## Cr2AlC MAX phase (P63/mmc)
MS2 results
computed energy gap: 0.00 eV
experiment: band gap = 0 eV (a metal, no gap)

## Fe$_2$SSe (P$\bar{6}$m2, No. 187)
DFT-PBEsol results
atomic volume: 12.7 Å^3/atom

## Ti$_3$IrSi$_4$ (Pm, No. 6)
DFT-r2SCAN results
distance from iridium to the closest atom in its first coordination shell: 2.480 Å
first-shell Ir bond distance (max.): 2.658 Å

## GaAlP2 (P3m1), at 8 GPa
PET-OMAD-S (machine-learned potential) results
remark: without LO-TO splitting
maximum zone-center phonon frequency (no LO-TO splitting): 483 cm^-1